DFT results

When bismuth nickel rhenium oxide (BiNiReO₆) [P2₁, monoclinic] is calculated with DFT-r2SCAN, the computed band gap Eg is 1.81 eV.

We ran DFT-HSE06 on Bi2UO6 [P-3m1] and found that its computed band gap Eg is 2.94 eV.

When rubidium strontium bromide (RbSrBr₃) [Pnma, orthorhombic] is calculated with DFT-HSE06, the computed band gap Eg is 5.73 eV.

When AsTeI [P3m1, trigonal] is calculated with DFT-HSE06, the computed band gap Eg is 1.44 eV.

When KTcO(PO4) [P4122] is calculated with DFT-r2SCAN, the computed band gap Eg is 1.84 eV.

As measured, ScPd (Pm-3m) has a band gap of 0 eV (CsCl type, a metal, no gap). When B2 ScPd is calculated with DFT-PBE, the computed band gap Eg is 0.00 eV.

We ran PBE0 on barium tungsten oxide (BaWO₄) [P4/nbm, tetragonal] and found that its computed band gap Eg is 6.41 eV.

When Cs₂RbNa(O₂)₂ [C2, monoclinic] is calculated with DFT-HSE06, the computed band gap Eg is 3.45 eV.

We ran rev-vdW-DF2 on RhSeI [P6₃mc, hexagonal] and found that its computed band gap Eg is 0.00 eV.

When the Lu-Sc-Re-Ni compound Lu₂Sc₂ReNi₃ [Pn3̄m, cubic] is calculated with DFT-r2SCAN, the computed band gap Eg is 0.00 eV.

We ran DFT-PBE on the Li-Mg-Rh-Pd compound LiMgRhPd [F4̄3m, cubic] and found that its computed band gap Eg is 0.00 eV.

When AuXeF₅ [Cm, monoclinic] is calculated with r2SCAN+D4, the computed band gap Eg is 2.07 eV.

Experimentally, BaZrO3 (Pm-3m) has a band gap of 5.0 eV (perovskite, powder, optical spectroscopy). We ran DFT-r2SCAN on cubic perovskite BaZrO₃ and found that its computed band gap Eg is 3.73 eV.

As measured, Bi2O3 (P21/c) has a band gap of 2.8 eV (α, monoclinic). When alpha-Bi₂O₃ is calculated with r2SCAN+U, the computed band gap Eg is 2.77 eV.

We ran DFT-HSE06 on CsGeBr₃ [Ama2, orthorhombic] and found that its computed band gap Eg is 4.16 eV.

When PdS2O7 [P21/c] is calculated with DFT-r2SCAN, the computed band gap Eg is 1.99 eV.

We ran DFT-r2SCAN on TiV2Mn2 [P4/nmm] and found that its computed band gap Eg is 0.00 eV.

When K3Na3As2 [Pn-3m] is calculated with DFT-r2SCAN, the computed band gap Eg is 1.04 eV.

We ran DFT-HSE06 on Na2HgS2 [C2/m] and found that its computed band gap Eg is 2.75 eV.

When CsPF₆ [R3̄, rhombohedral] is calculated with DD-RSH-CAM with spin-orbit coupling, the computed band gap Eg is 15.03 eV.

We ran DFT-HSE06 on Rb₂GeH₆ [Fm3̄m, cubic] and found that its computed band gap Eg is 2.16 eV.

We ran DD-RSH-CAM with spin-orbit coupling on ordered BeSe₀.₆S₀.₄ [Cmc2₁, orthorhombic] and found that its computed band gap Eg is 4.67 eV.

Experimentally, Ho2O3 (Ia-3) has a band gap of 5.3 eV. We ran DFT-HSE06 on B-type Ho₂O₃ (remark: 4f levels left out) and found that its computed band gap Eg is 5.63 eV.

We ran DFT-r2SCAN on titanium niobium ruthenium arsenide (TiNb₂Ru₃As₃) [Imm2, orthorhombic] and found that its computed band gap Eg is 0.00 eV.

We ran DFT-HSE06 on lithium sulfide (Li₂S) [P6̄2m, hexagonal] and found that its computed band gap Eg is 3.94 eV.

We ran r2SCAN+U on bismuth iron oxide (BiFeO₃) [P4₁, tetragonal] and found that its computed band gap Eg is 2.55 eV.

When rubidium bismuth hafnium oxide (RbBiHf₂O₆) [Pmc2₁, orthorhombic] is calculated with DFT-HSE06, the computed band gap Eg is 5.25 eV.

We ran DFT-HSE06 on PbCdOCl₂ [P2₁/m, monoclinic] and found that its computed band gap Eg is 3.94 eV.

When CsAuI3 (I4/mmm) is measured, the band gap is 1.31 eV. We ran DFT-HSE06 on mixed-valence perovskite CsAuI₃ and found that its computed band gap Eg is 1.06 eV.

In the lab, NaF (phase not stated) shows a band gap of 11.5 eV (single crystal, direct). We ran DFT-r2SCAN on NaF [Pm-3m] and found that its computed band gap Eg is 7.06 eV.

We ran DFT-HSE06 on potassium yttrium silver oxide (KY₅Ag₄O₁₀) [R3̄m, rhombohedral] and found that its computed band gap Eg is 3.93 eV.

When manganese chromium oxide (MnCrO₃) [Pna2₁, orthorhombic] is calculated with r2SCAN+U, the computed band gap Eg is 0.24 eV.